First-principles data

Pb2SeS, two-dimensional (2D) nanosheet; DFT (LDA); computed smallest direct gap: 1.170 eV
InVO4 [Cmmm, no. 65]; DFT (LDA); computed smallest direct gap: 0.560 eV
ilmenite-type MgSnO3 [R-3]; HSEsol; computed smallest direct gap: 4.556 eV
Te3O4 [Pmmm, no. 47]; HSE03 (remark: doubtful: the step to a band edge, which was taken from another method's bands, may not hold here); computed smallest direct gap: 0.658 eV
cubic perovskite NaNbO3; GW (G0W0 from PBE); computed smallest direct gap: 3.346 eV [experiment: NaNbO3 (Pbcm): smallest direct gap 4.45 eV (295 K, spectroscopic ellipsometry)]
Na3Ba3BiP2 [P-6, no. 174]; HSE06@PBE; computed smallest direct gap: 1.114 eV
SnGe2O6 [C2/c, no. 15], +1% biaxial strain in the (001) plane, other dimensions held; HSE06@PBE; computed smallest direct gap: 4.062 eV
CHf2O6 [C2, no. 5]; DFT (LDA); computed smallest direct gap: 4.028 eV
YAlO3 [I4/mcm, no. 140]; GW (G0W0 from PBE); computed smallest direct gap: 5.551 eV
RbOH [P21/m, no. 11], +0.75% biaxial strain in the (010) plane; DFT (r2SCAN); computed smallest direct gap: 3.936 eV
WMoO6 [P4mm, no. 99], +0.75% biaxial strain in the (001) plane; HSE06@PBE; computed smallest direct gap: 1.773 eV
CdSnO3 [Cm, no. 8]; B3LYP; computed smallest direct gap: 0.461 eV [experiment: CdSnO3 (Pnma): band gap 3.0 eV (powder)]
SnO [Cmc21, no. 36]; HSE06@PBE; computed smallest direct gap: 2.384 eV [experiment: SnO (P4/nmm): smallest direct gap 2.27 eV]
zincblende ZnS; PBEsol0; computed smallest direct gap: 3.766 eV [experiment: band gap 3.8 eV (cubic, single crystal)]
GeSi2N4 [P21/m, no. 11], +4.5% shear strain between [010] and [100]; PBE0@PBE; computed smallest direct gap: 5.874 eV
stishovite (SiO2) [P42/mnm]; GW (G0W0 from PBE); computed smallest direct gap: 7.903 eV [experiment: optical gap 8.75 eV (single crystal, 290 K, optical absorption threshold)]
AlAs, -3% biaxial strain in the (001) plane; WC; computed smallest direct gap: 1.873 eV [experiment: unstrained AlAs (zincblende, F-43m): smallest direct gap 3.0 eV]
AsPN2Cl4 [Cm, no. 8], +4.5% uniaxial strain along [010]; PBE+D3; computed smallest direct gap: 2.984 eV
SrTiO3 [P4mm, no. 99]; rev-vdW-DF2; computed smallest direct gap: 2.261 eV [experiment: SrTiO3 (cubic perovskite, Pm-3m): smallest direct gap 3.75 eV (Γ-Γ)]
gamma-MgH2 [Pbcn, no. 60], -2% biaxial strain in the (001) plane; hybrid DFT (HSE06); computed smallest direct gap: 4.998 eV
ZnCl2 [Ibam, no. 72]; PBE+D3(BJ); computed smallest direct gap: 4.132 eV
Hg2Zn2SeSTe2 [P3m1, no. 156]; B3LYP; computed smallest direct gap: 0.912 eV
ZnSe, +0.5% biaxial strain in the (001) plane; PW91; computed smallest direct gap: 1.075 eV [experiment: unstrained ZnSe (zincblende, F-43m): band gap 2.82 eV (direct)]
Rb2CdSe2O6 [R-3m, no. 166]; HSE06@PBE; computed smallest direct gap: 5.692 eV [experiment: band gap 4.75 eV (powder, UV-vis diffuse reflectance)]